DFT results

formula	space group	system	functional	remark	result	experiment
CuSn2	Pnnm	on the lattice of AuSn2	r2SCAN meta-GGA	without LO-TO splitting	maximum zone-center phonon frequency (no LO-TO splitting) 157 cm⁻¹	-
AgCu2Bi	Pmmn	-	N12	doubtful: it relaxed to a cell whose proportions differ from the given one's by over 8%	density of states within about 0.2 eV of the Fermi energy 0.337 states/eV per atom	-
MnS2	R-3m	-	rVV10	-	ρ 3.527 g/cm^3; mean nearest-neighbour (NN) spacing 2.355 angstrom; a-axis length 3.368 angstrom; c lattice constant 17.12 angstrom; average of the 6 shortest interatomic distances from the Mn site 2.355 angstrom	MnS2 (hauerite, Pa-3): density = 3.46 g/cm³ (from specific gravity)
SnMnF$_6$	R$\bar{3}$, #148	-	GGA-PBEsol	not the ground state	frequency of the lowest Γ-point optical mode (negative values denote imaginary frequencies) 72.61 cm⁻¹	-
tetracobalt nitride (Co$_4$N)	Pm$\bar{3}$m, #221	-	GGA-PBEsol	-	formation enthalpy 0.03 eV/atom	-
GaInP$_2$	R$\bar{3}$m, #166	-	r2SCAN meta-GGA	-	theoretical band gap 0.18 eV	GaInP2 (phase not stated): band gap = 1.8 eV
PdMn$_3$C	Pm$\bar{3}$m, #221	-	GGA-PBEsol	not the ground state	theoretical band gap 0.00 eV	-
Zr$_2$GeSnO$_8$	I$\bar{4}$, #82	-	rigid-ion Morse (force field)	-	mean atomic volume 11.0 Å³/atom	-
La2Al2Se3S	Pm	-	PET-OMat-S (machine-learned potential)	-	formation enthalpy -1.36 eV/atom	-
TiAl2	Cmmm	-	r2SCAN meta-GGA	-	a-axis length 3.914 angstrom; b 12.08 angstrom; c lattice constant 3.990 angstrom; ρ 3.587 g/cm^3; mean nearest-neighbour (NN) spacing 2.720 angstrom; smallest first-neighbour distance of aluminum 2.708 angstrom	a = 3.959, b = 12.094, c = 4.032 Å (diffraction, on the paper's own axes); TiAl2 (I41/amd): density = 3.512 g/cm³ (X-ray density)
In$_2$BiSbTe$_6$	Pm, #6	+3% (001) biaxial strain	r²SCAN+D3(BJ)	-	E$_{strained}$ − E$_{unstrained}$ 12.34 meV/atom; ⟨σ$_∥$⟩ (tension positive) 1.940 GPa	-
BiRuZrLi	F$\bar{4}$3m, #216	same cell size and shape as LiZrRuSb	DFT-LDA	-	theoretical band gap 1.17 eV	-
In$_3$AlP$_3$Sb	Pm, #6	under uniaxial strain of -2.4% in the [100] direction	PET-MAD-S 1.6 (machine-learned potential)	without LO-TO splitting	maximum zone-center phonon frequency (no LO-TO splitting) 416 cm⁻¹	-
CaBeSbH	P3m1	-	TASK	-	CBM effective mass 0.43 m_e	-
PtRh$_2$MgB	P4/mmm, #123	-	AM05	without LO-TO splitting	maximum zone-center phonon frequency (no LO-TO splitting) 659 cm⁻¹	-
A15 IrTi$_3$	-	-	MS-PBEl	-	density of states within about 0.2 eV of the Fermi energy 1.287 states/eV per atom	-